Simulation summary

crystal	space group	case	measured	theory	result
tetragonal Ni$_2$AuCd	P4/mmm, no. 123	-	-	DFT-r2SCAN	density of states within about 0.2 eV of the Fermi level 0.988 states/eV per atom; mean Fermi velocity 2.898 10⁵ m/s
cubic ZnO	F-43m, no. 216	ε_[001] = +1.2%, uniaxial	unstrained ZnO (P63mc): volume = 11.80 Å³/atom (diffraction)	Tersoff (force field)	volume 11.8 Å³ per atom
monoclinic Mg$_3$ZnS$_2$Te$_2$	C2, no. 5	-	-	DFT-r2SCAN	hole mass (harmonic mean over directions) 0.678 m_e; highest zone-centre vibration of the computed cell 333.5 cm⁻¹; energy of mixing from Mg2STe and Zn2STe in the I-42d structure 9.094 meV/atom
orthorhombic InAlPSb	P222$_1$, no. 17	-	-	DFT-r2SCAN	electron effective mass 0.13 electron masses
cubic Pb$_3$SnO	Pm-3m, no. 221	-	-	DFT-r2SCAN	volume 25.7 Å³ per atom
orthorhombic CdSnO$_3$	-	-	-	SevenNet-l3i5 (machine-learned potential)	lowest optical phonon at the zone centre (negative if imaginary) 40.50 cm⁻¹
cubic V$_3$SnN	Pm-3m, no. 221	-	-	HSE12s	lowest optical phonon at the zone centre (negative if imaginary) 152.7 cm⁻¹
tetragonal Mg$_2$HgZnTe$_4$	P-4m2, no. 115	-	-	DFT-r2SCAN	volume 32.9 Å³ per atom